DFT results

Compound	Symmetry	System	Functional	Theoretical direct band gap [eV]	experimental value
C4Cl3CoO4Pb	R3	-	HSE06+D3	3.547	-
C$_{10}$H$_{7}$Sb$_{3}$	#2	-	HSE06+D3(BJ)	1.071	-
C$_{34}$H$_{16}$	#14	(001)-plane biaxial strain: -2.25%, cell clamped out of plane	vdW-DF-cx	1.516	-
beta-TeO$_{3}$	-	-	r2SCAN meta-GGA	1.980	-
MgSc2SnO6	R3	-	MS-B86bl	4.204	-
MgHgCdS$_{3}$	#156	in the MgHgZnS$_{3}$ lattice	PBE0	2.523	-
Ca$_{4}$Zr$_{4}$O$_{11}$	#38	-	r2SCAN meta-GGA	0.722	-
ScInSe$_{2}$O$_{8}$	#164	-	r2SCAN meta-GGA	3.315	-
Sn$_{2}$GeSeTe$_{2}$	#156	-	GLLB-SC	0.702	-
AgCdGaTe2Se	Cc	-	PBEsol0	1.541	-
C$_{3}$H$_{6}$N$_{8}$O$_{6}$	#2	under 2 GPa pressure	HSE06+D3(BJ)	3.144	-
BaPbTiSe$_{4}$	#11	-	LAK	2.266	-
CsPbBr$_{3}$	#167	-	evGW0@r²SCAN	3.461	-
Rb2ZnHgF6	Fm-3m	-	HSE06 hybrid DFT	3.707	-
Cd6TiO8	Fm-3m	at 2 GPa	LAK	1.089	-
KAuPSe3	C2/m	+2.4% uniaxial strain along [100]	ωB97X	6.527	unstrained KAuPSe3 (C2/m): band gap = 1.93 eV (powder, 295 K, diffuse reflectance absorption edge)